DFT results

With AMSET without the carriers' screening of phonons (r2SCAN's bands fitted to HSE06's, with spin-orbit coupling), we obtain for Au3TaTe4 (P-43m) (temperature: 300, bands: hse06, carriers: holes, doping: 19) a Seebeck coefficient with 10¹⁹ holes per cm³ at 300 K by AMSET of 226 μV/K, a peak power factor with holes at 300 K by AMSET of 15.7 μW/(cm K²), a peak power factor with holes at 300 K by AMSET along the best axis of 15.7 μW/(cm K²), a ratio of the best axis's peak power factor with holes at 300 K by AMSET to the worst axis's at that doping of 1.0 and a peak figure of merit with holes at 300 K for an assumed lattice of 0.37.

With r2SCAN meta-GGA, we obtain for TmPd2Sn (Fm-3m) a density of 11.12 g/cm³, an energy above competing phases of -31 meV/atom and a states at Fermi level of 0.42 per eV per atom.

With r2SCAN meta-GGA, we obtain for Rb₂HgGe (Cmcm, orthorhombic) a formation energy of -0.23 eV per atom.

Calculations on CuNb2AsS2 (P-3m1) with r2SCAN meta-GGA yield a magnetic moment of 0.00 μB per atom.

Calculations on Cu2CoO2(BO3) (P21/c) with r2SCAN+U yield a largest atomic moment of 0.66 μB, a magnetisation of 0.00 T and a lead of parallel spins over the best other order of -29 meV per magnetic atom.

Calculations on Cu₄CoTa₃O₁₂ (R3, rhombohedral) with r2SCAN+U yield a bulk modulus of 192 GPa.

With r2SCAN meta-GGA, we obtain for MgAl₂TiN₄ (Pc, monoclinic) a volume of 11.3 Å³ per atom.

With r2SCAN meta-GGA, we obtain for TiNb₄MoAlSn (Pmm2, orthorhombic) a volume of 17.5 Å³ per atom.

Calculations on a (110)-oriented ordered Mg₂Ge₀.₅Si₀.₅ surface (Cmmm, orthorhombic) with r2SCAN meta-GGA yield a surface energy of 0.73 J/m².

With r2SCAN meta-GGA, we obtain for IrPtP₄ (P2₁/c, monoclinic) a volume of 15.5 Å³ per atom.

With r2SCAN+rVV10, we obtain for Sc₂BiTe (Pbcm, orthorhombic) a bulk modulus of 67 GPa.

Calculations on CdRh₂S₄ (Fd3̄m, cubic) with DD-r2SCANH with spin-orbit coupling yield a calculated band gap of 1.68 eV.

With r2SCAN+rVV10, we obtain for CdBe4Te5 (P-4m2) a density of 5.29 g/cm³, an energy above competing phases of 34 meV/atom and a cohesive energy of 3.36 eV/atom.

With r2SCAN, of the electrons alone, at long wavelengths, we obtain for Rb₃HgO(PO₄) (Cm, monoclinic) a birefringence of 0.130 and a refractive index of 1.523.

Calculations on CaTiN₂ (I4̄2d, tetragonal) with HSE06 hybrid DFT yield a volume of 14.3 Å³ per atom. As measured, CaTiN2 (Pmmn) has a volume of 13.41 Å³/atom (293 K, diffraction).

With r2SCAN meta-GGA, we obtain for Pt₇Al₃O₆ (P3̄m1, trigonal) a volume of 11.7 Å³ per atom.